Calculated properties

We ran DFT-PBEsol on Zr3W2 [I4/mmm] and found that its C33 is 173.9 GPa, its C44 is 30.05 GPa, its ν (Hill average) is 0.375, its longitudinal acoustic velocity (polycrystalline average) is 4.057 km/s, its isotropic aggregate VS is 1.816 km/s and its θD from elastic constants is 228.3 K.
When SrIn2SnO6 [R3] (on the lattice of CaIn2SnO6) is calculated with DFT-r2SCAN, the mean nearest-neighbour distance is 2.104 Å and the average nearest-neighbor distance at the 6-coordinate Sr site is 2.486 Å.
We ran DFT-r2SCAN on Ta3PtN [Pm-3m] and found that its D_calc is 16.90 g/cm³, its mean nearest-neighbour distance is 2.272 Å, its unit-cell edge length a is 4.196 Å and its average nearest-neighbor distance at the 2-coordinate Ta site is 2.098 Å.
When MnIr [Cmmm] is calculated with optB86b-vdW (remark: not the ground state; doubtful: it includes the strain energy of another functional's geometry), the ΔHf is -0.13 eV/atom.
When PbZn3S4 [P-43m] is calculated with DFT-PBEsol (remark: doubtful: the cell is unstable against strain in DFT), the C11 is 79.12 GPa, the C12 is 55.68 GPa and the C44 is -2.14 GPa.
When ordered In0.5Al0.5P [P-4m2] (at 1 GPa) is calculated with DFT-r2SCAN, the lowest optical-branch frequency at the BZ center (negative for an imaginary mode) is 62.82 cm^-1.
We ran DFT-HSE06 on ZrTiGe2O8 [C222] and found that its theoretical min. direct gap is 4.440 eV.
We ran GFN1-xTB (tight binding) on tetragonal PtS (+0.75% shear deformation between [001] and [100]) (remark: doubtful: it relaxed to a cell whose proportions differ from the given one's by over 8%) and found that its strain-induced change in total energy is 0.058 meV per atom and its tangential stress is 0.129 GPa.
When Rb2AuBi [Cmcm] is calculated with MACE-MPA-0 (machine-learned potential), the B0 is 15 GPa.
We ran DFT-r2SCAN on CaMg2Cu3 [P4/mmm] and found that its D_calc is 4.432 g/cm³, its mean nearest-neighbour distance is 2.755 Å, its unit-cell edge length a is 3.288 Å, its unit-cell edge length c is 9.682 Å and its mean first-shell distance ⟨R⟩ for the Cu site is 2.971 Å.
We ran GFN1-xTB (tight binding) on WZ AlAs (uniaxial strain ε = +2.4% along [0001]) and found that its strain-induced change in total energy is 4.437 meV per atom and its stress along the uniaxial loading direction (positive for tension) is 2.741 GPa.
We ran MACE-MPA-0 (machine-learned potential) on zinc-blende HgSe [F-43m] and found that its cell volume per atom is 31.1 A^3/atom. When it is measured, the volume is 28.07 Å³/atom (diffraction).
We ran MACE-MPA-0 (machine-learned potential) on B4Al2N3P3 [C222] (remark: doubtful: it relaxed to a cell whose proportions differ from the given one's by over 8%) and found that its cell volume per atom is 10.6 A^3/atom.
When Ba2ZnSeO6 [Fm-3m] is calculated with PET-OMat-S (machine-learned potential) (remark: without LO-TO splitting), the highest-frequency Γ mode without LO–TO splitting is 585 cm^-1.
We ran DFT-r2SCAN on Sn2Ge3Se2Te2S [Cm] (remark: doubtful: the cell and its end members may not have kept one structure) and found that its mixing enthalpy with respect to Cm Sn2Ge3Se2Te3 and Cm Sn2Ge3Se2S3 is 21.43 meV per atom.
When Sc2AgIn [P4/mmm] (at 1 GPa) is calculated with HSE03, the theoretical band gap is 0.00 eV.
We ran PBEsol+DMFT on stannite Cu2MnSnS4 and found that its long-time d-shell moment in the paramagnet (maximum over sites) is 4.461 μ_B and its largest equal-time local magnetic moment of any d shell is 4.508 μ_B.
We ran PET-MAD-S 1.6+D3(BJ) (machine-learned potential) on Ga4AlN5 [R3m] and found that its GH is 115.4 GPa, its Young's modulus (Voigt–Reuss–Hill average) is 289.6 GPa, its C11 is 387.2 GPa, its C12 is 119.0 GPa, its C13 is 83.11 GPa and its C33 is 422.4 GPa.
We ran DFT-HSE06 on Li2CdSiSeTe3 [Cm] and found that its theoretical min. direct gap is 2.023 eV.
When zinc-blende BP (+1.5% shear deformation between [001] and [110]) is calculated with DFT-r2SCAN, the strain-induced change in total energy is 1.629 meV per atom and the tangential stress is 2.989 GPa.
When BeHg3S4 [I-42m] is calculated with PET-OMat-S (machine-learned potential), the cell volume per atom is 23.0 A^3/atom.
When ordered In2Se2.5S0.5 [Cm] (uniaxial strain ε = +2.4% along [010]) is calculated with r2SCAN+D3(BJ), the strain-induced change in total energy is 3.800 meV per atom and the stress along the uniaxial loading direction (positive for tension) is 1.949 GPa.
When Ag3InGa2S6 [C2/m] is calculated with GW (G0W0 from HSE06), the theoretical band gap is 2.19 eV.
We ran RPA@PBEsol on MoNiAl2 [P4/mmm] (remark: doubtful: it includes the strain energy of another functional's geometry) and found that its ΔHf is -0.35 eV/atom.